Calculations on HfTiVN3 (P3m1, no. 156) ((0001)-plane biaxial strain: +0.8%) with r2SCAN+SOC yield an atomic volume of 10.0 Å^3/atom. Calculations on Ga5P4Sb (Imm2, no. 44) ((100)-plane biaxial strain: +0.5%) with DFT-r2SCAN yield an atomic volume of 21.9 Å^3/atom. With PET-OMat-S (machine-learned potential), we obtain for GaAl2As3 (Pmn21, no. 31) an atomic volume of 23.6 Å^3/atom. With DFT (LDA), we obtain for MgCdSeS (I41md, no. 109) an atomic volume of 19.5 Å^3/atom. Calculations on YNi3Cu2 (P6/mmm) (+1.5% biaxial strain in the (0001) plane) with vdW-DF3-opt2 yield an atomic volume of 13.9 Å^3/atom. With HISS, we obtain for LaRh2Zn3 (P6/mmm, no. 191) (under uniaxial strain of +2% in the [1-100] direction) an atomic volume of 17.7 Å^3/atom. With DFT-r2SCAN, we obtain for Os2O5 (C2/m, no. 12) an atomic volume of 12.9 Å^3/atom. Calculations on ZnHfN2 (P3m1, no. 156) (pressure: 5 GPa) with PET-OMat-S+D3(BJ) (machine-learned potential) yield an atomic volume of 11.7 Å^3/atom. Calculations on zinc-blende CdTe (F-43m) with DFT-PBEsol yield an atomic volume of 34.2 Å^3/atom. As measured, CdTe (F-43m) has a volume of 34.01 Å³/atom (diffraction). Calculations on In5P3SO2 (Pmm2, no. 25) with DFT (LDA) yield an atomic volume of 23.8 Å^3/atom. Calculations on Pb3S2Se (P-3m1, no. 164) with DFT (LDA) yield an atomic volume of 26.3 Å^3/atom. With GFN1-xTB (tight binding), we obtain for Al3PAs2 (I-4m2, no. 119) ((110)-plane biaxial strain: +0.8%) an atomic volume of 21.7 Å^3/atom. With optB86b-vdW, we obtain for AlB2-type titanium diboride (P6/mmm, no. 191) (under uniaxial strain of -2.25% in the [11-20] direction) an atomic volume of 8.4 Å^3/atom. As measured, unstrained TiB2 (P6/mmm) has a volume of 8.59 Å³/atom (diffraction). Calculations on AlB2N3 (I-4m2, no. 119) (pressure: 12 GPa) with optPBE-vdW yield an atomic volume of 7.2 Å^3/atom. Calculations on Hg6SeSTe4 (C2, no. 5) with DFT-r2SCAN yield an atomic volume of 31.1 Å^3/atom. Calculations on Mg3ZrPd4 (P4/mmm, no. 123) with DFT-HSE06 yield an atomic volume of 16.5 Å^3/atom. With PET-OMAD-S (machine-learned potential), we obtain for rock-salt InSe (Fm-3m) (+0.75% biaxial strain in the (001) plane) an atomic volume of 24.7 Å^3/atom. Calculations on WPt (Pmma) with DFT-HSE06 yield an atomic volume of 15.1 Å^3/atom. With DFT-r2SCAN, we obtain for Ag2CuAuSb2 (P-4m2, no. 115) an atomic volume of 20.1 Å^3/atom. Calculations on Ra2MgCaSe4 (P2/m, no. 10) with DFT-PBEsol yield an atomic volume of 29.9 Å^3/atom. With HSEsol, we obtain for SrCu2In2 (I4/mmm, no. 139) an atomic volume of 21.7 Å^3/atom. Calculations on BaZnGe (Cmcm, no. 63) with DFT (LDA) yield an atomic volume of 25.9 Å^3/atom. As measured, BaZnGe (P63/mmc) has a volume of 27.68 Å³/atom (diffraction). Calculations on RuCo2Ni2 (C2/m, no. 12) with DFT-PBEsol yield an atomic volume of 11.2 Å^3/atom. With DFT-r2SCAN, we obtain for Zn2Cd3In2S8 (F222, no. 22) an atomic volume of 24.1 Å^3/atom.